Formula, Space group, System, Theory, Remark, net spin moment [μ_B/atom], lab value
CoCu5, P4/mmm, -, RPBE, -, 0.29, -
Fe2GeSi, P-6m2, -, AM05, -, 0.56, "FeSi0.5Ge0.5 (alloy, P213): saturation moment per atom 0.1 μB (polycrystal, spontaneous moment)"
YVO3, Pm-3m, -, PBE+U, not the ground state, 0.40, -
RbCoCrF6, C2/m, -, r2SCAN, -, 0.33, -
FeCoPt, Imm2, -, PBEsol, -, 1.57, -
KLiMn3O6, C2, at a pressure of 12 GPa, LDA, -, 0.27, -
MoReTe4, P-3m1, -, PBE+D3(BJ), -, 0.10, -
LiCo3Pt4O12, Im-3, -, PBE+U, -, 0.14, -
VMnAs, P4/nmm, -, PBEsol, -, 0.69, -
CdMnSSe, R3m, -, PBEsol, -, 0.00, -
MnCoSb, F-43m, -, PBE, -, 1.19, MnCoSb (Fm-3m): saturation moment per atom 1.333 μB (magnetization)
L21 Ru2FeSn, -, -, PBE, doubtful, 1.04, "saturation moment per atom 0.825 μB (Heusler, 77 K, in a field of 7 kOe)"